Calculated properties

Formula & Symmetry & Functional & Result & measured \\
\hline
tetragonal VNaO₃ & P4mm & HSE & calculated lowest direct bandgap 2.31 eV & VNaO3 (C2/c): band gap = 3.1 eV (powder, 295 K, diffuse reflectance) \\
orthorhombic Y₃O₄F & Cmc2₁ & HSE & calculated lowest direct bandgap 5.41 eV; bandgap calculated with spin–orbit coupling (SOC) 5.41 eV & - \\